DFT (LDA) predicts that monoclinic K$_{2}$Ge$_{2}$Se$_{5}$ [C2/c, No. 15] has a formation enthalpy of -0.65 eV/atom. DFT-r2SCAN predicts that Sn2Ge3Si3 [Cm] (+1.6% uniaxial strain along [001], other dimensions held) has a computed energy band gap of 0.00 eV. rev-vdW-DF2 gives trigonal HfSnVSe$_{6}$ [P3m1, No. 156] a density of states within about 0.2 eV of the Fermi energy of 0.347 states/eV per atom, a spin polarisation of the electronic states near the Fermi level of 66.07 % and a maximum atom-resolved spin moment of 1.316 μB. DFT-r2SCAN predicts that tetragonal ZnHg [P4/mmm, No. 123] (remark: doubtful) has an avg. Fermi velocity v$_{F}$ of 14.37 10⁵ m/s. HSE06@PBE predicts that cubic Rb$_{2}$MgCaF$_{6}$ [Fm$\bar{3}$m, No. 225] (uniaxially strained by -0.5% along [001]) has a computed min. direct gap of 8.933 eV. PET-MAD-S 1.6 (machine-learned potential) gives trigonal Zn$_{2}$SSe [P3m1, No. 156] a minimum optical phonon frequency ω$_{min}$ at the Γ point (imaginary modes negative) of 62.23 cm-1. MACE-MPA-0 (machine-learned potential) predicts that orthorhombic Ga$_{2}$In$_{2}$SeTe$_{3}$ [Fmm2, No. 42] (remark: without LO-TO splitting) has a highest Γ-point phonon frequency of 201 cm-1. LAK predicts that monoclinic PtNi [P2, No. 3] has a computed energy band gap of 0.00 eV. Measurements on Pt0.5Ni0.5 (alloy, disordered fcc, Fm-3m) find a band gap of 0 eV (a metal, no gap). PET-MAD-S 1.6 (machine-learned potential) gives trigonal VTi$_{2}$CN$_{2}$ [P$\bar{3}$m1, No. 164] (uniaxially strained by +0.8% along [0001]) a cell volume per atom of 9.5 A^3/atom. PBE+U predicts that triclinic FeRb$_{6}$Ge$_{2}$O$_{8}$ [P$\bar{1}$, No. 2] has a unit cell dimension a of 6.715 angstrom, a unit-cell parameter b of 7.191 angstrom and a cell parameter along the c axis of 8.088 angstrom. HSE06@PBE predicts that trigonal Zr$_{2}$HfPb$_{3}$O$_{9}$ [P3m1, No. 156] ((0001)-plane biaxial strain: -1.5%) has a computed energy band gap of 4.09 eV. mBJ gives rhombohedral Ga$_{3}$AlO$_{6}$ [R3, No. 146] a computed energy band gap of 5.36 eV. Measurements on Al0.5Ga1.5O3 (alloy, monoclinic beta, C2/m) find a band gap of 5.15 eV (film, XPS energy loss onset). PBE+D3(BJ) predicts that trigonal ZnCdNCl [P3m1, No. 156] (remark: without LO-TO splitting) has a highest Γ-point phonon frequency of 595 cm-1. DFT-PBEsol gives rhombohedral ZnMnTe$_{2}$ [R3m, No. 160] (remark: not the ground state) a magnetic moment per atom of 1.24 Bohr magnetons per atom. DFT-PBE gives tetragonal AlV$_{2}$O$_{4}$ [I4$_{1}$/amd, No. 141] ((001) plane strained biaxially by -1.5%, remaining dimensions unchanged) a magnetic moment per atom of 0.00 Bohr magnetons per atom. optB88-vdW predicts that BaAl4 [I4/mmm] (at 6 GPa) has a minimum optical phonon frequency ω$_{min}$ at the Γ point (imaginary modes negative) of 72.36 cm-1. DFT-PBE predicts that orthorhombic silicon dioxide [Imma, No. 74] ((100)-plane biaxial strain: +1.6%) (remark: without LO-TO splitting) has a highest Γ-point phonon frequency of 1171 cm-1. Measurements on unstrained SiO2 (rutile (stishovite), P42/mnm) find a highest zone-centre phonon of 967 cm⁻¹ (Raman scattering). DFT-PBE gives cubic PbLu$_{3}$S$_{4}$ [Pm$\bar{3}$m, No. 221] a cell volume per atom of 21.4 A^3/atom. DFT-PBEsol gives TiCo6Ge3Si3 [P3m1] (-2% biaxial strain in the (0001) plane) a cell volume per atom of 11.6 A^3/atom. optB88-vdW gives WMoTe4 [P-6m2] (remark: without LO-TO splitting) a highest Γ-point phonon frequency of 270 cm-1. DFT-r2SCAN gives monoclinic GeSi$_{7}$C$_{8}$ [Pm, No. 6] a static relative permittivity of 10.1. PET-OMat-S (machine-learned potential) predicts that monoclinic ZnMgSi$_{2}$N$_{4}$ [Pc, No. 7] (uniaxially strained by -1.2% along [010]) has a strain-induced change in total energy of 1.319 meV/atom and a σ (uniaxial, tension positive) of -3.246 GPa. MACE-MPA-0 (machine-learned potential) gives monoclinic Cu$_{2}$AgNi [P2, No. 3] a formation enthalpy of 0.15 eV/atom. MACE-MPA-0+D3(BJ) (machine-learned potential) predicts that chalcopyrite copper gallium selenide ((001) plane strained biaxially by +1.5%, remaining dimensions unchanged) has a strain-induced change in total energy of 4.243 meV/atom and an avg. in-plane stress (+ = tension) of 2.011 GPa. DFT-PBEsol predicts that monoclinic Si$_{2}$CGe [Cm, No. 8] has a density of states within about 0.4 eV of the Fermi energy of 0.186 states/eV per atom. DFT-r2SCAN gives TaNbVN3 [Pm] (-1.2% biaxial strain in the (100) plane) a unit cell dimension a of 5.022 angstrom, a unit-cell parameter b of 2.859 angstrom, a cell parameter along the c axis of 8.333 angstrom, a calculated density of 10.18 g/cm3, a mean nearest-neighbour distance of 2.145 angstrom and a distance from niobium to the closest atom in its first coordination shell of 2.154 angstrom. PBEsol+D3(BJ) gives cubic Ga$_{4}$SbAs$_{3}$ [P$\bar{4}$3m, No. 215] (remark: doubtful: the gap is so narrow that the bands may be crossed or inverted) a computed min. direct gap of 0.122 eV. In experiments on GaAs0.75Sb0.25 (alloy, F-43m), the band gap is 1.08 eV (film, 300 K, photoemission). SevenNet-l3i5 (machine-learned potential) gives tetragonal ZnLa$_{6}$GeC$_{2}$ [P4/mmm, No. 123] (remark: without LO-TO splitting) a highest Γ-point phonon frequency of 356 cm-1. DFT-PBE gives rhombohedral CdBeSeTe [R3m, No. 160] a density of states within about 0.2 eV of the Fermi energy of 0.300 states/eV per atom and an avg. Fermi velocity v$_{F}$ of 5.377 10⁵ m/s. DFT-PBE gives LiNbO3-type manganese(II) titanate ((0001)-plane biaxial strain: -3%) (remark: doubtful) a hole effective mass m$_{h}$* harmonically averaged over directions of 4.567 mₑ. SevenNet-l3i5 (machine-learned potential) predicts that ZrVN2 [P-3m1] (-4.5% biaxial strain in the (0001) plane, other dimensions held) (remark: without LO-TO splitting) has a highest Γ-point phonon frequency of 579 cm-1. DFT-PBE predicts that face-centered cubic tantalum metal has a density of states within about 0.2 eV of the Fermi energy of 1.227 states/eV per atom and an avg. Fermi velocity v$_{F}$ of 5.522 10⁵ m/s.